Calculated properties

Within PBE+U, rhombohedral ordered FeHf0.5Ti0.5O3 (#146) is found to have a net spin moment of 0.8 Bohr magnetons per atom. Experimentally, Ni (Fm-3m) has a saturation moment per atom of 0.606 μB (at absolute zero). Within PBE, hcp nickel (#194) is found to have a net spin moment of 0.6 Bohr magnetons per atom. A sheet of VSeTe (+1.5% uniaxial strain in its plane, at right angles to a shortest lattice vector) was studied in PBEsol, where its net spin moment equals 0.3 Bohr magnetons per atom. EuPbTi2O6 (P4/mmm) was studied in PBEsol, where its net spin moment equals 0.7 Bohr magnetons per atom. Within PBE+U, monoclinic CsNaNiO2 (#12) is found to have a net spin moment of 0.0 Bohr magnetons per atom. Fe4Co3Ni (I4/mmm) (+1.2% biaxial strain in the (100) plane) was studied in rVV10, where its net spin moment equals 2.1 Bohr magnetons per atom. rhombohedral LaBi2FeO6 (#146) was studied in LDA+U, where its net spin moment equals 0.5 Bohr magnetons per atom. cubic FeNiO2 (#227) was studied in LDA (remark: not the ground state), where its net spin moment equals 1.5 Bohr magnetons per atom. Within PBE, orthorhombic Fe2CoPt2Cu3 (#25) is found to have a net spin moment of 1.0 Bohr magnetons per atom. Within PBEsol, rhombohedral PbFe2SnO6 (#146) (-0.8% axial strain in the [0001] direction) is found to have a net spin moment of 0.0 Bohr magnetons per atom. Within AM05, Mn6InGaC2 (P4/mmm) (+3% biaxial strain in the (001) plane) is found to have a net spin moment of 1.2 Bohr magnetons per atom. Experimentally, Fe0.25Co0.25Ni0.25Pt0.25 (alloy, Fm-3m) has a saturation moment per atom of 1.456 μB (50 K, isothermal magnetization curve). Within WC, FeCoPtNi (Pmmm) is found to have a net spin moment of 1.4 Bohr magnetons per atom. orthorhombic Rb2EuTl7 (#63) was studied in PBE+U, where its net spin moment equals 0.7 Bohr magnetons per atom. When Fe0.5Ni0.5 (alloy, Fm-3m) is measured, the saturation moment per atom is 1.69 μB (experimental value quoted from Swartzendruber et al.). L10 FeNi (P4/mmm) was studied in LDA, where its net spin moment equals 1.6 Bohr magnetons per atom. monoclinic LiSiVO5 (#11) was studied in r2SCAN, where its net spin moment equals 0.0 Bohr magnetons per atom. Nb2MnFe (P4/mmm) was studied in PBEsol, where its net spin moment equals 0.2 Bohr magnetons per atom. monoclinic Li3Fe3OF7 (#9) was studied in PBE+U, where its net spin moment equals 0.0 Bohr magnetons per atom. KCoAlF6 (Imma) was studied in PBE+U, where its net spin moment equals 0.0 Bohr magnetons per atom. orthorhombic LiBiMnO4 (#74) was studied in r2SCAN, where its net spin moment equals 0.0 Bohr magnetons per atom. Within WC, monoclinic IrRhCo2 (#8) (+2% axial strain in the [010] direction) is found to have a net spin moment of 0.6 Bohr magnetons per atom. Within LDA, rhombohedral MnCoNi6 (#166) (under an applied pressure of 8 GPa) is found to have a net spin moment of 0.9 Bohr magnetons per atom. Within PBE+U, orthorhombic KMnHfF7 (#63) is found to have a net spin moment of 0.5 Bohr magnetons per atom. Within PBE, Mn2HgCd (Fm-3m) (+2.4% uniaxial strain along [111], other dimensions held) is found to have a net spin moment of 0.0 Bohr magnetons per atom. Within r2SCAN, tetragonal CaFe2F8 (#97) is found to have a net spin moment of 0.0 Bohr magnetons per atom.